DFT results

crystal & symmetry & case & functional & volume [Å³/atom] & measured \\
\hline
Li$_2$NbO$_6$Ta & No. 146 & +2% strain applied along the [0001] axis & GGA-PBE & 11.0 & - \\
MoReS$_3$Se & No. 156 & - & PBE+D3(BJ) & 17.9 & - \\
rock-salt lanthanum arsenide & No. 225 & under biaxial strain of -1% in the (001) plane & r²SCAN & 29.3 & unstrained LaAs (Fm-3m): volume = 28.72 Å³/atom (diffraction) \\
Ga$_2$NP & No. 160 & - & PET-OMAD-S (machine-learned potential) & 15.5 & - \\